DFT results

Task: estimate the PBEsol result for CuCrO₄ (space group Cmcm).
Answer: magnetization M 0.17 μB per atom

Task: estimate the HSE06 result for Ta2WMoCo8 (space group P3m1).
Answer: calculated energy gap 0.00 eV

Task: estimate the r2SCAN result for HgMg₂S₂Te (space group P3m1) (uniaxial strain ε = +0.5% along [0001]).
Answer: mean strain normal to the load axis -0.146 %

Q: What does r2SCAN give for EuPd₅ (space group F4̄3m)?
A: The average DOS within approximately ±0.2 eV of the Fermi level is 1.217 states/eV per atom, the spin polarization near the Fermi level is 43.41 %, the G_Hill is 42.21 GPa, the Hill-averaged Young's modulus is 114.2 GPa, the single-crystal elastic constant C11 is 175.5 GPa and the single-crystal elastic constant C12 is 107.1 GPa.

Q: What does r2SCAN give for In2AlGaSe4 (space group P1) (+0.8% biaxial strain in the (010) plane)?
A: The m_e* is 0.19 m₀.

Q: What does rVV10 give for Cu₂RhCl₆ (space group R3̄)?
A: The magnetization M is 0.10 μB per atom.

Q: What does r²SCAN+D3(BJ) give for Lu2S3 (space group R-3m) (+2% biaxial strain in the (0001) plane, other dimensions held)?
A: The m_e* is 0.63 m₀.

Task: estimate the PBEsol result for Ca2AlCrF10 (space group P-1) (at 3 GPa).
Answer: magnetization M 0.21 μB per atom

Q: What does MACE-MPA-0 (machine-learned potential) give for Rh₂Co₃ (space group I4/mmm) (remark: without LO-TO splitting)?
A: The highest Γ-point phonon frequency is 228 cm-1.

Task: estimate the r2SCAN result for CrFe₂Si₃ (space group Cmmm) (remark: without LO-TO splitting).
Answer: highest Γ-point phonon frequency 446 cm-1

Q: What does r2SCAN give for ordered LiNbSe₀.₅Te₁.₅ (space group P3m1) (pressure: 4 GPa)?
A: The calculated energy gap is 0.64 eV.

Task: estimate the PBEsol result for CrTe₂ (space group C2/m) (120-degree spiral spin configuration).
Answer: average DOS within approximately ±0.4 eV of the Fermi level 0.598 states/eV per atom and maximum local spin moment 2.588 μB

Q: What does r2SCAN give for a two-dimensional (2D) nanosheet of VPtSe₂Te₂?
A: The magnetization M is 0.20 μB per atom.

Task: estimate the LAK result for ordered In₀.₂₅Ga₀.₅Al₀.₂₅P (space group P4̄2m).
Answer: calculated lowest direct band-gap energy E_dir 2.192 eV

Q: What does TM give for ordered In₀.₈Al₀.₂As₀.₂Sb₀.₈ (space group R3m) ((0001) in-plane biaxial strain of -1%)?
A: The mean atomic volume is 31.6 Å3/atom.

Q: What does PBEsol give for Mo₄MnGaSe₈ (space group F4̄3m) ((111) in-plane biaxial strain of -2%)?
A: The mean atomic volume is 19.9 Å3/atom.

Task: estimate the PBEsol result for Fe₂Co₇Pt₃ (space group Cm) ((001) in-plane biaxial strain of -3%).
Answer: calculated energy gap 0.00 eV

Task: estimate the r2SCAN result for NbIrSi (space group Pnma).
Answer: average DOS within approximately ±0.4 eV of the Fermi level 0.333 states/eV per atom, G_Hill 134.1 GPa, Hill-averaged Young's modulus 343.6 GPa, Poisson's ratio ν_H in the Hill approximation 0.282, longitudinal wave velocity of the polycrystalline aggregate 6.135 km s⁻¹ and transverse acoustic velocity v_T in polycrystalline form 3.383 km s⁻¹

Q: What does HSE12s give for Sc₃Au₂Hg (space group P4/mmm)?
A: The mean atomic volume is 20.3 Å3/atom.

Q: What does rev-vdW-DF2 give for HfW₂Se₈ (space group P3̄m1) (remark: doubtful: the cell is unstable against strain in DFT)?
A: The single-crystal elastic constant C11 is -30.06 GPa, the single-crystal elastic constant C12 is 145.8 GPa, the single-crystal elastic constant C13 is 16.47 GPa, the single-crystal elastic constant C33 is 22.43 GPa and the single-crystal elastic constant C44 is -59.25 GPa.

Q: What does PBEsol give for Ca₂AgCuS₂F₂ (space group P4̄m2)?
A: The lowest optical phonon frequency at Γ (imaginary shown as negative) is -62.99 cm-1, the energy at which optical absorption first reaches 10 per micrometre is 3.020 eV, the reflectivity R(λ = 589 nm) is 21.58 %, the optical constant n at 589 nm is 2.718, the 589 nm extinction coefficient is 0.201 and the optical constant n at 193 nm is 2.025.

Q: What does HSE06 give for Cr5NiTe8 (space group P2/m) (-1% biaxial strain in the (001) plane) (remark: doubtful)?
A: The magnetization M is 1.01 μB per atom.

Q: What does HLE17 give for CrPt₆As (space group P4/mmm)?
A: The average DOS within approximately ±0.2 eV of the Fermi level is 0.897 states/eV per atom, the spin polarization near the Fermi level is 26.21 % and the maximum local spin moment is 3.873 μB.

Q: What does r2SCAN give for YNbS₄ (space group C2/c)?
A: The m_e* is 0.43 m₀.

Measurements on PtTe2 (1T monolayer, P-3m1) find a band gap of 0.51 eV (monolayer, film, scanning tunneling spectroscopy).
Task: estimate the revTPSS result for PtTe2 (space group P-3m1) (+2% biaxial strain in the (0001) plane, other dimensions held).
Answer: calculated energy gap 0.00 eV

Task: estimate the PBEsol result for Mn₃Co₄Pt (space group P4̄m2) (+4.5% shear, axes [100] and [001]) (remark: doubtful: a reported test of magnetic order or of stability may not show what is said of it).
Answer: maximum local spin moment 2.830 μB

Task: estimate the N12 result for Nb3CAs (space group Cmcm) (on the lattice of V3CAs).
Answer: average DOS within approximately ±0.2 eV of the Fermi level 0.412 states/eV per atom

Q: What does MACE-MPA-0 (machine-learned potential) give for HfZr₂SiO₈ (space group Pmmn)?
A: The mean atomic volume is 11.7 Å3/atom.

Q: What does SevenNet-0 (machine-learned potential) give for Rb₂NaMnH₆ (space group P3̄m1)?
A: The G_Hill is 6.99 GPa, the Hill-averaged Young's modulus is 16.90 GPa, the single-crystal elastic constant C11 is 22.06 GPa, the single-crystal elastic constant C12 is 6.16 GPa, the single-crystal elastic constant C13 is 3.14 GPa and the single-crystal elastic constant C33 is 18.70 GPa.

Task: estimate the rev-vdW-DF2 result for Ge3Cl2Br4 (space group P-3m1) (+3.6% biaxial strain in the (0001) plane).
Answer: m_h* (harmonic average over directions) 1.398 m₀, strain energy 9.713 meV per atom and average in-plane normal stress (+ tensile, − compressive) 1.528 GPa

Q: What does r2SCAN give for ordered CdS₀.₆Se₀.₂Te₀.₂ (space group R3m) (pressure: 2 GPa)?
A: The calculated energy gap is 0.00 eV.

Task: estimate the PBEsol result for Cr₆AgSe₈ (space group R3̄).
Answer: formation energy per atom -0.42 eV per atom